Simulation summary

Compound  Symmetry  System  Theory  Remark  Result  experiment
Ag2InBiCl6  R3  -  DFT (r2SCAN)  -  crystal density 4.420 g/cm3; average nearest-neighbor distance ⟨d_NN⟩ 2.730 Å; unit-cell edge length a 7.150 Å; lattice parameter c 19.15 Å; average nearest-neighbor distance at the 6-coordinate Ag site 2.781 Å  -
monoclinic SrMgZnAgSi2  Cm, #8  -  DFT-PBEsol  -  crystal density 4.766 g/cm3; average nearest-neighbor distance ⟨d_NN⟩ 2.650 Å; average distance between Ag and its 7 nearest neighbours 2.679 Å; average distance between Zn and its 7 nearest neighbours 2.781 Å  -
trigonal Hf4CN3  P-3m1, #164  -  DFT (LDA)  doubtful: it includes the strain energy of another functional's geometry  formation energy from the elements -1.8 eV per atom  -
monoclinic Cu4Zr2Se3S3  Cm, #8  (001) in-plane biaxial strain of -1.5%  hybrid DFT (HSE06)  -  computed min. direct gap 1.324 eV  -
tetragonal AuCuAl2Se4  I-4, #82  -  hybrid DFT (HSE06)  -  formation energy from the elements -0.7 eV per atom  -
Ca3NSb  P63/mmc  -  hybrid DFT (HSE06)  -  V/N 24 Å^3/atom  Ca3NSb (Pm-3m): volume = 22.87 Å³/atom (diffraction)
monoclinic OsHBr6  C2/m, #12  external pressure of 2 GPa  PBEsol+SOC  -  magnetic moment 0.0 μB/atom  -
cinnabar-type mercury(II) selenide  P3221, #154  (11-20) in-plane biaxial strain of +3%  r2SCAN+D3(BJ)-ATM  -  V/N 28 Å^3/atom  unstrained HgSe (F-43m): volume = 28.07 Å³/atom (diffraction)